Calculated properties

We ran r2SCAN+rVV10 on KP7 in P21/m and found that its volume is 26.6 A^3/atom.
We ran r2SCAN+rVV10 on NaBeP in P63/mmc and found that its volume is 16.9 A^3/atom.
We ran DFT (r2SCAN) on ScOBr in Pmmn and found that its volume is 20.9 A^3/atom. Measurements on it find a volume of 20.36 Å³/atom (293 K, diffraction).
When Ni₂ZrN₂ in P3̄m1 is calculated with DFT (r2SCAN), the volume is 10.6 A^3/atom.
We ran r2SCAN+rVV10 on Ag₂FeGaTe₄ in P4̄m2 and found that its volume is 29.5 A^3/atom.
We ran DFT-PBEsol on LiCa₂PtN₂ in Pmmm and found that its volume is 16.0 A^3/atom.
When BaMg₂RhH₈ in Pmmm is calculated with DFT (r2SCAN), the volume is 11.4 A^3/atom.
When HfZrN₂Se in P3̄m1 is calculated with DFT (r2SCAN), the volume is 15.1 A^3/atom.
When CsPdBi in Cmcm (nonmagnetic calculation) is calculated with r2SCAN+rVV10, the volume is 31.5 A^3/atom.
We ran r2SCAN+rVV10 on PdBr₄Cl₂ in Immm and found that its volume is 28.5 A^3/atom.
We ran DFT (r2SCAN) on Ru2Be in I4/mmm and found that its volume is 11.6 A^3/atom.
We ran r2SCAN+rVV10 on YbAuBi in P6₃mc and found that its volume is 25.3 A^3/atom. When YbAuBi (F-43m) is measured, the volume is 26.74 Å³/atom (diffraction).